Calculations on LaSi2NbO8 (space group I-4m2) with TASK yield a calculated band gap of 3.0 eV. With BEEF-vdW, we obtain for the tantalum iridium silicide TaIrSi (space group F-43m, #216) (-3% [111] uniaxial strain) a volume of 17 Å³ per atom. In experiments on unstrained TaIrSi (Pnma), the volume is 14.64 Å³/atom (diffraction). With PBEsol, we obtain for Sr2Zn2Al (space group Immm) a volume of 25 Å³ per atom. With PBE0, we obtain for Ca₂Zn₃S₄Se (space group I-4m2, #119) a volume of 24 Å³ per atom. With PBEsol, we obtain for GeSi2 (space group P-3m1) (at 1.5 GPa) a lowest optical phonon at the zone centre (negative if imaginary) of 72.25 cm⁻¹, a mean lattice thermal conductivity at 300 K of 66.97 W/(m K), a lattice thermal conductivity across the c axis at 300 K of 72.54 W/(m K), a lattice thermal conductivity along the c axis at 300 K of 55.85 W/(m K) and a mean lattice thermal conductivity at 300 K with a single isotope of each element of 76.40 W/(m K). Calculations on the hafnium titanium telluride Hf₂TiTe₆ (space group P-3m1, #164) with HSE06+D3(BJ) yield a bulk modulus of 38 GPa. Calculations on ZrTaAu₈ intermetallic (space group Cmmm, #65) with SOGGA yield a density of states within about 0.2 eV of the Fermi level of 0.503 states/eV per atom. Calculations on Ga₃AlPBi₃ (space group Amm2, #38) with r2SCAN yield a density of 6.413 g/cm³, a mean distance to the nearest neighbour of 2.571 Å, a lattice constant a of 4.334 Å, a lattice constant b of 8.678 Å, a lattice constant c of 12.31 Å and a mean distance from the Bi site to its 4 nearest neighbours of 2.720 Å. Calculations on Sb₂Se (space group P4/nmm, #129) with r2SCAN+rVV10 yield a volume of 28 Å³ per atom. Calculations on PbAg₂SiSTe₃ (space group Cm, #8) with r2SCANh+SOC yield a volume of 30 Å³ per atom. With r2SCAN, we obtain for Na₂ZnSiS₂Se₂ (space group Fmm2, #42) ((010) in-plane biaxial strain of +2.4%, no out-of-plane cell relaxation) a static dielectric constant of 8. Calculations on HfNb₃Sn₂ intermetallic (space group Amm2, #38) with PET-OMat-S (machine-learned potential) yield a formation energy of -0.2 eV per atom. Calculations on Mo2W7 (space group P-3m1) with r2SCAN yield a density of states within about 0.2 eV of the Fermi level of 0.438 states/eV per atom. With HSE06+D3(BJ), we obtain for the hafnium zirconium sulfide HfZr₂S₆ (space group P-31m, #162) (remark: doubtful: it includes the strain energy of another functional's geometry) an energy of mixing from HfS2 and ZrS2 in the P-3m1 structure of 0.647 meV/atom. Calculations on the magnesium zinc oxide MgZn₂O₃ (space group Immm, #71) with r2SCAN yield a highest zone-centre vibration of the computed cell of 595.3 cm⁻¹. With rigid-ion Morse (force field), we obtain for argutite (GeO₂) an energy relative to the Pa-3 structure of -334.8 meV/atom. Calculations on ordered Ge₀.₅Sn₀.₅S₁.₅Te₀.₅ (space group P3m1, #156) ((0001) plane strained biaxially by -1%) with r2SCAN+D3(BJ) (remark: without LO-TO splitting) yield a highest zone-center phonon of 360 cm⁻¹. With r2SCAN, we obtain for ZrIrAl intermetallic (space group P6₃/mmc, #194) a density of 9.914 g/cm³, a mean distance to the nearest neighbour of 2.715 Å, a lattice constant a of 4.650 Å, a lattice constant c of 5.553 Å and a mean distance from the Ir site to its 11 nearest neighbours of 2.886 Å. Calculations on the magnesium lead phosphide MgPbP₂ (space group I-42d, #122) with PBEsol yield a volume of 26 Å³ per atom. With PET-MAD-S 1.6 (machine-learned potential), we obtain for Ge4RuP4 (space group P1) (-1.5% biaxial strain in the (001) plane) (remark: without LO-TO splitting) a highest zone-center phonon of 389 cm⁻¹. Calculations on BaCa₂SeO₆ (space group R-3, #148) ((0001) plane strained biaxially by +2%) with HSE06 yield a volume of 15 Å³ per atom. With SCAN, we obtain for MgY3N (space group Pm-3m) (+3% biaxial strain in the (001) plane) an energy relative to the unstrained cell of 13.36 meV/atom and a mean in-plane stress, positive in tension of 3.114 GPa. Calculations on the beryllium thallium aluminum selenide BeTlAlSe₄ (space group I-4, #82) with BEEF-vdW yield an electron effective mass of 0.14 electron masses. With HSE06, we obtain for the silver manganese gallium telluride AgMn₂GaTe₄ (space group I-42m, #121) a density of 5.237 g/cm³, a mean distance to the nearest neighbour of 2.689 Å, a lattice constant a of 6.385 Å, a lattice constant c of 12.41 Å and a mean distance from the Ga site to its 4 nearest neighbours of 2.637 Å.